First-principles data

In experiments on Si0.5Ge0.5 (diamond-type random alloy, Fd-3m), the highest zone-centre phonon is 490 cm⁻¹ (film, 300 K, Raman scattering). Within PET-MAD-S 1.6 (machine-learned potential), hexagonal ordered Si0.5Ge0.5 (P-6m2, #187) (remark: without LO-TO splitting) is found to have a top zone-centre optical mode of 467 cm⁻¹.